Simulation summary

ordered In₀.₅Al₀.₅Se in Pnma / r2SCAN+rVV10 / density ρ: 4.61 g/cm³ / energy relative to competing phases: 72 meV atom⁻¹ / cohesion energy: 3.71 eV per atom
KSbS2 in P2/c / DFT (PBEsol) / bulk modulus B0: 26 GPa
YPd5Ag4 in Cmmm, (151) surface / r2SCAN meta-GGA / specific surface energy: 1.22 J/m^2
BaHfS₃ (barium hafnium sulfide) in Pnma, neutral S vacancy (VS), sulfur chemical potential at its upper limit / r2SCAN meta-GGA / formation energy E_f: 3.50 eV
Rb₃LiZn₂Mo₄O₁₆(312) surface in I-42d, on: cation / r2SCAN meta-GGA / ΔE_ads(H₂O) at a metal/metalloid cation site: -1.18 eV / ΔE_ads(NH₃) at a metal/metalloid cation site: -1.33 eV / E_ads(H₂O) − E_ads(NH₃) on a metal or metalloid ion: 0.14 eV
BaAl₃Si in P4/nmm / r2SCAN meta-GGA / surface energy for the energetically favored orientation and termination: 0.52 J/m^2 / electron work function for the energetically most favorable surface orientation and termination: 1.80 eV
Cu₂Mo₄O₁₃ in P-1 / HSE06 hybrid DFT / calculated VBM–CBM gap: 1.42 eV
ordered Sr₂Ge₀.₅Si₀.₅ in P4/mmm / r2SCAN meta-GGA / density ρ: 3.36 g/cm³ / energy relative to competing phases: 7 meV atom⁻¹ / cohesion energy: 3.17 eV per atom
BiAl(BO₃)₂ in R-3 / r2SCAN meta-GGA / calculated VBM–CBM gap: 4.77 eV
La4Zn3W3O18 in C2 / HSE06 hybrid DFT / net magnetization: 0.00 Bohr magnetons per atom
ZnBe₃Se₄ in Pmn2₁ / r2SCAN+rVV10 / density ρ: 4.63 g/cm³ / energy relative to competing phases: 16 meV atom⁻¹ / cohesion energy: 3.92 eV per atom
NaBiSiO5 in Pnma / r2SCAN meta-GGA / bulk modulus B0: 101 GPa
SrIr₄In₂Ge₄ in I-42m / r2SCAN meta-GGA / calculated VBM–CBM gap: 0.23 eV [experimental value: band gap = 0.25 eV (optical)]
SiSe (silicon monoselenide) in Cmcm, (010) slab / r2SCAN+rVV10 / specific surface energy: 0.14 J/m^2
TiW₂Au(001) surface in P4/nmm, sites: 2 / RPA, on RPBE's structures / E_ads^RPA(CO): -0.29 eV
Cu2InGaO4 in P-3m1 / r2SCANh / ΔEf: -1.39 eV per atom